Formula	Symmetry	System	Theory	Result	observed
Na₄Mn₃USe₈	R3̄m	-	r2SCAN	enthalpy of formation -1.2 eV atom⁻¹	-
YVS₃	Pnma	-	r2SCAN	enthalpy of formation -1.8 eV atom⁻¹	-
Ta₇Fe₆	R3̄m	-	r2SCAN	elastic stiffness constant C11 363 GPa; elastic stiffness constant C12 131 GPa; elastic stiffness constant C13 123 GPa; elastic stiffness constant C33 337 GPa; elastic stiffness constant C44 73.5 GPa; elastic stiffness constant C14 0.2 GPa	-
Mn₂ZnC	R3m	-	r2SCAN	DOS at E_F 0.32 per eV per atom	-
MgPt	P4/mmm	-	r2SCAN	enthalpy of formation -0.9 eV atom⁻¹	MgPt (P213): formation enthalpy = -157 kJ/mol (give or take 0.022, at 298 K, by solution calorimetry)
Eu₄Ir	I4₁/amd	193Ir Mössbauer parameters	r2SCAN	δ(Ir) relative to metallic Ir 2.96 mm/s	-
FrNO₂	P3₁21	-	r2SCAN	mean Bader basin volume V_Bader of Fr 40.3 Å³; mean Bader basin volume V_Bader of N 12.4 Å³; mean Bader basin volume V_Bader of O 16.5 Å³	-
SrB₂Se₄	P2₁/c	-	r2SCAN + SOC	VB spin splitting 0.00 meV; linear spin-splitting coefficient for holes 0.00 eV Å; SOC-induced conduction-band spin splitting 0.00 meV; k-linear conduction-band spin-splitting coefficient 0.00 eV Å	-